Simulation summary

LaRbSiC4N8 in I-4, #82; DFT (PBEsol); calculated widest gap near the Fermi level 4.115 eV; calculated gap between filled and empty levels 4.115 eV
NiPt4Ti5Ge5 in Cm, #8, Ni_Ge[0] (site 1 of 5), cell size N_atoms = 45; HSE06 hybrid DFT; calculated widest gap near the Fermi level 0.731 eV; calculated gap between filled and empty levels 0.000 eV
Zn2HgCdS4 in P-42m, #111, Au_Zn, 1 of 8 replaced; r2SCAN meta-GGA; calculated widest gap near the Fermi level 0.891 eV; calculated gap between filled and empty levels 0.000 eV
SrCaAl4O8 in Imm2, F substituting for O (site 1 of 3), 1 in 24; r2SCAN meta-GGA; calculated widest gap near the Fermi level 4.751 eV; calculated gap between filled and empty levels 0.000 eV
Zn2Hg3Cd2Te7 in P1, #1; HSE06 hybrid DFT; calculated widest gap near the Fermi level 0.892 eV; calculated gap between filled and empty levels 0.892 eV
PtSnTiS6 in Cm, #8, Ti_i[0], cell size N_atoms = 27; HSE06 hybrid DFT; calculated widest gap near the Fermi level 0.959 eV; calculated gap between filled and empty levels 0.705 eV
GaIn5TeSe5 in P3m1, #156, Ga_In[0] (site 4 of 5), cell size N_atoms = 36; evGW0@r2SCAN; calculated widest gap near the Fermi level 1.242 eV; calculated gap between filled and empty levels 1.242 eV
LaTaO4 (lanthanum tantalate) in Cmc21, #36, Ba_La, 1 of 4 replaced; HSE06 hybrid DFT; calculated widest gap near the Fermi level 3.407 eV; calculated gap between filled and empty levels 1.361 eV; net spin moment of the cell 1 μB; largest spin moment on one atom 0.550 μB
monoclinic silver(I) carbonate, In_Ag, 1 of 12 replaced; HSE06 hybrid DFT; calculated widest gap near the Fermi level 1.968 eV; calculated gap between filled and empty levels 1.968 eV; vs measured: undoped Ag2CO3 (monoclinic, P21/m): band gap = 2.5 eV
Sc2Mg3SiO8 in Cm, #8, Bi_Mg (site 1 of 3), 1 of 6 replaced; DD-RSH-CAM; calculated widest gap near the Fermi level 2.914 eV; calculated gap between filled and empty levels 2.848 eV; net spin moment of the cell 1 μB; largest spin moment on one atom 0.333 μB
AlCsH2 in Cmcm, #63, V_Cs[0], cell size N_atoms = 64; HSE06 hybrid DFT; calculated widest gap near the Fermi level 1.423 eV; calculated gap between filled and empty levels 0.000 eV
Sr2SnO4 (strontium orthostannate) in P42/ncm, #138, Cr_Sn, 1 of 4 replaced; HSE06 hybrid DFT (remark: doubtful); calculated widest gap near the Fermi level 2.562 eV; vs measured: undoped Sr2SnO4 (Cmce): optical gap = 4.6 eV (roughly, at an unstated temperature, by optical absorption)
wurtz-stannite CdAg2GeS4, Re_Ge, 1 of 4 replaced; r2SCAN-L; calculated widest gap near the Fermi level 0.747 eV; calculated gap between filled and empty levels 0.065 eV; vs measured: undoped CdAg2GeS4 (orthorhombic, Pna2_1, Pna21): band gap = 2.32 eV
CsSiP2O7F in P21, #4, Ge_P (site 2 of 2), 1 of 8 replaced; DD-RSH-CAM (remark: doubtful); calculated widest gap near the Fermi level 6.552 eV
Pt2SnO6, V_O[0] (next to 3 Pt) in a sheet, cell size N_atoms = 27; r2SCAN meta-GGA; calculated widest gap near the Fermi level 1.343 eV; calculated gap between filled and empty levels 1.343 eV
LiNbO3-type MgTiO3 in R3c, W substituting for Mg, 1 in 8; HSE06 hybrid DFT; calculated widest gap near the Fermi level 3.250 eV; calculated gap between filled and empty levels 1.654 eV; net spin moment of the cell 2 μB; vs measured: undoped MgTiO3 (R-3): band gap = 3.7 eV (298 K)
Ti2Ru3Sb2 in R3m, Bi substituting for Sb (11-fold site), 1 in 14; r2SCAN meta-GGA; calculated widest gap near the Fermi level 0.549 eV; calculated gap between filled and empty levels 0.549 eV
VBaO3Cl in Pnma, #62, S_Cl, 1 of 8 replaced; DFT (PBEsol); calculated widest gap near the Fermi level 0.526 eV; calculated gap between filled and empty levels 0.526 eV
Be2SSe in P-4m2, #115, As_S, 1 of 16 replaced; HSE12; calculated widest gap near the Fermi level 2.046 eV; calculated gap between filled and empty levels 1.215 eV; net spin moment of the cell 1 μB; largest spin moment on one atom 0.298 μB
Ga2In5As7 in R3m, #160; PBE0; calculated widest gap near the Fermi level 0.934 eV; calculated gap between filled and empty levels 0.934 eV
MoWSe3Te in P-3m1, #164; r2SCAN+rVV10; calculated widest gap near the Fermi level 0.852 eV; calculated gap between filled and empty levels 0.852 eV
SrHOBr in P63mc, #186, N_O, 1 of 8 replaced; PBE0 (remark: doubtful: the cells may be in different spin or electronic states, so their differences needn't come from the stated change); calculated widest gap near the Fermi level 3.850 eV; calculated gap between filled and empty levels 0.000 eV
ZrPbK2Te4 in P2/m, #10, Pb_Te[0] (next to 3 K, 1 Pb and 2 Zr), cell size N_atoms = 32; r2SCAN+rVV10; calculated widest gap near the Fermi level 0.466 eV; calculated gap between filled and empty levels 0.466 eV
GeSi7 in P-4m2, neutral Ge-on-Si antisite (site 1 of 4), 64-atom cell; HSE06 hybrid DFT; calculated widest gap near the Fermi level 1.101 eV; calculated gap between filled and empty levels 1.101 eV